How well do first-principles methods describe C7H8N2O4S (P-1)?

Volume
- calculated, r²SCAN+rVV10: 9.47 Å³/atom
- lab: 10.25 Å³/atom (299 K, diffraction)